| formula | symmetry | system | method | remark | highest phonon wavenumber at q = 0 (without LO–TO splitting) [cm⁻¹] | lab value |
|---|---|---|---|---|---|---|
| InGaPAs | Pmm2 | -1.5% biaxial strain in the (001) plane | MACE-MPA-0+D3(BJ) (machine-learned potential) | without LO-TO splitting | 330 | - |
| TaAs | I41md | -1.5% biaxial strain in the (110) plane | PBEsol | without LO-TO splitting | 271 | TaAs (I41md): highest zone-centre phonon 261 cm⁻¹ (at room temperature, by polarised Raman scattering, on a single crystal) |
| wurtzite MgO | - | - | PBE | without LO-TO splitting | 513 | MgO (rocksalt, Fm-3m): highest zone-centre phonon 396 cm⁻¹ (single crystal, 300 K, infrared spectroscopic ellipsometry) |
| KInF4 | I-4m2 | - | PET-MAD-S 1.6+D3(BJ) (machine-learned potential) | without LO-TO splitting | 540 | - |
| rock salt YAs | - | uniaxial [001] strain of -2.25%, laterally clamped | CHGNet 0.3.0 (machine-learned potential) | without LO-TO splitting | 135 | - |
| Fe2 Mn1 | P$\bar{3}$m1 | -3% equibiaxial strain in (0001) | MEAM (force field) | without LO-TO splitting | 224 | - |
| BaPb3 | Pm-3m | - | PBEsol | without LO-TO splitting | 114 | - |
| O5 S2 Ti2 Y2 | I4/mmm | - | PBEsol | without LO-TO splitting | 868 | - |
| H1 Li1 O6 V2 | R3 | constrained to the LiHNb$_{2}$O$_{6}$ lattice | PBE | without LO-TO splitting | 1170 | - |
| Ge2 Nb1 Si4 Ta2 | C2 | - | MACE-MPA-0 (machine-learned potential) | without LO-TO splitting | 348 | - |
| Ga5AlP6 | P3m1 | +1% biaxial strain in the (0001) plane | PBE | without LO-TO splitting | 436 | - |
| Al3 C3 Sc1 | P6$_{3}$/mmc | -0.5% [0001] uniaxial strain | r2SCAN | without LO-TO splitting | 850 | - |
| F6 Sn1 Zn1 | Pm | - | PBE+D3(BJ) | without LO-TO splitting | 581 | - |
| In1 Te1 | P$\bar{6}$m2 | - | r²SCAN+rVV10 | without LO-TO splitting | 206 | - |
| 4H-ZnS | P6$_{3}$mc | +1.6% equibiaxial strain in (0001) | PBE | without LO-TO splitting | 321 | unstrained ZnS (F-43m): highest zone-centre phonon 277.5 cm⁻¹ (16 K, Raman scattering) |
| rock-salt ZnO | Fm-3m | +4.5% biaxial strain in the (001) plane, other dimensions held | PBE | without LO-TO splitting | 217 | unstrained ZnO (P63mc): highest zone-centre phonon 551.7 cm⁻¹ (single crystal, 10 K, inelastic neutron scattering) |